First-principles data

| Formula | Space group | Method | Static dielectric constant | measured |
|---|---|---|---|---|
| NaAs | P212121 | r²SCAN | 13.9 | - |
| zircon-type hafnium silicate | - | r²SCAN | 11.6 | static permittivity = 9.71 (powder, LCR meter at 1 MHz) |
| RhRuF6 | R-3 | r2SCAN and HSE06 | 5.3 | - |
| K₂NiP₂ | Cmcm, no. 63 | r²SCAN | 11.4 | - |